Calculated properties

orthorhombic ruthenium rhodium germanide Ru$_{2}$RhGe$_{3}$ [P2$_{1}$2$_{1}$2$_{1}$], (111) face | DFT (r2SCAN) | surface energy 1.55 J/m^2
YAgTh2Te6 [C2/m] | r2SCAN+D4 | mean atomic volume 36.7 Å^3/atom
tetragonal LiBaTeF [P4/nmm] | r2SCAN+rVV10 | ΔE$_{f}$ -2.61 eV/atom
tetragonal barium hafnium nitride BaHfN$_{2}$ [P4/nmm] | DFT (r2SCAN) | ρ$_{calc}$ 7.97 g/cm³ | energy relative to competing phases -115 meV atom⁻¹ | E$_{coh}$ per atom 6.07 eV/atom
Y2SnSb [R-3m] | DFT (r2SCAN) | ΔE$_{f}$ -1.01 eV/atom
Na2CrO4 [R-3] | r2SCAN+U | mean atomic volume 14.9 Å^3/atom [experiment: Na2CrO4 (Cmcm): volume 13.84 Å³/atom (diffraction)]
tetragonal AgAlSiS$_{4}$ [I$\bar{4}$], (100) face, slab: large | the study of adsorption in HSE06 (starting from r2SCAN's structures) | HSE06 adsorption energy of CO -0.57 eV
rhombohedral copper titanium oxide Cu$_{4}$Ti$_{3}$O$_{8}$ [R$\bar{3}$m] | DFT (r2SCAN) | ΔE$_{f}$ -2.10 eV/atom
Mg5Zn14AlO(OH)20F19 [P1], (10-1) surface | DFT (r2SCAN) | surface energy 0.73 J/m^2
orthorhombic intermetallic Ca$_{15}$Ir$_{16}$In$_{8}$ [Pmm2], no spin | DFT (r2SCAN) | ρ$_{calc}$ 8.72 g/cm³ | E$_{coh}$ per atom 4.69 eV/atom | D(E$_{F}$) 0.52 per eV per atom
trigonal intermetallic Ba$_{2}$Pd [P$\bar{3}$m1] | DFT (r2SCAN) | mean atomic volume 46.7 Å^3/atom
cubic vanadium technetium antimonide VTc$_{2}$Sb [Fm$\bar{3}$m], (210) face | r2SCAN+rVV10 | surface energy 2.56 J/m^2
monoclinic MoGa$_{31}$Sn$_{8}$Sb$_{16}$Te$_{7}$I [Cm] | r2SCAN+rVV10 | ΔE$_{f}$ -0.13 eV/atom
tetragonal rubidium palladium hydride Rb$_{2}$PdH$_{4}$ [P4$_{2}$/mnm] | DFT (r2SCAN) | mean atomic volume 21.1 Å^3/atom [experiment: volume 20.60 Å³/atom (diffraction)]
tetragonal intermetallic GaSn$_{2}$Bi [I$\bar{4}$2d] | r2SCAN+rVV10 | B$_{0}$ 44 GPa
hexagonal intermetallic Zr$_{5}$PdSn$_{3}$ [P6$_{3}$/mcm] | DFT (r2SCAN) | theoretical band gap 0.00 eV
BaNi20N4 [P4/mmm] | DFT (r2SCAN) | shear modulus G 37 GPa | E-modulus 99 GPa
monoclinic Al$_{23}$Ge$_{6}$RuO$_{48}$ [Pm] | DFT (r2SCAN) | ΔE$_{f}$ -2.84 eV/atom
monoclinic Bi$_{3}$Mn$_{2}$SbS$_{8}$ [Cm] | r2SCAN+rVV10 | mean atomic volume 23.2 Å^3/atom
hexagonal Fe$_{6}$Co$_{6}$Si$_{5}$Te$_{3}$ [P$\bar{6}$] | DFT (r2SCAN) | B$_{0}$ 95 GPa
trigonal intermetallic LiNi$_{2}$Sn$_{2}$ [P$\bar{3}$m1], (02$\bar{2}$1) face, no spin | DFT (r2SCAN) | WF 4.00 eV
cubic ruthenium iridium silicide Ru$_{3}$IrSi$_{4}$ [Im$\bar{3}$m] | DFT (r2SCAN) | ρ$_{calc}$ 10.01 g/cm³ | E$_{coh}$ per atom 6.13 eV/atom | D(E$_{F}$) 0.497 per eV per atom
orthorhombic Ge$_{2}$Ir$_{3}$O$_{10}$ [Cmmm] | DFT (r2SCAN) | magnetic moment 0.00 Bohr magnetons per atom
rhombohedral LaPaB$_{4}$C$_{2}$ [R$\bar{3}$m], (0001) face | DFT (r2SCAN) | WF 2.58 eV
GeSi9 [C2221] | r2SCAN+rVV10 | B$_{0}$ 92 GPa
orthorhombic bismuth titanium oxide Bi$_{2}$TiO$_{5}$ [Cmc2$_{1}$], neutral titanium vacancy defect (VTi), Ti-rich | DFT (r2SCAN) | formation energy 11.57 eV
triclinic gadolinium scandium aluminum oxide Gd$_{16}$ScAl$_{15}$O$_{47}$ [P1] | DFT (r2SCAN) | ρ$_{calc}$ 7.36 g/cm³ | energy relative to competing phases 26 meV atom⁻¹ | E$_{coh}$ per atom 6.78 eV/atom
rhombohedral neodymium nickel sulfide Nd$_{2}$Ni$_{2}$S [R$\bar{3}$m], (01$\bar{1}$5) face | DFT (r2SCAN) | surface energy 0.99 J/m^2
trigonal Sn$_{2}$NbVB$_{4}$O$_{6}$N$_{4}$ [P312] | DFT (r2SCAN) | magnetic moment 0.00 Bohr magnetons per atom
monoclinic titanium tantalum oxide Ti$_{18}$Ta$_{2}$O$_{41}$ [C2], neutral oxygen vacancy defect (VO), O-rich | r2SCAN+U | formation energy 1.06 eV
hexagonal Sc$_{4}$SbS$_{3}$ [P6$_{3}$/mmc] | DFT (r2SCAN) | mean atomic volume 19.4 Å^3/atom
KNaBi2Ti2O8 [P21] | r2SCAN+rVV10 | ΔE$_{f}$ -2.39 eV/atom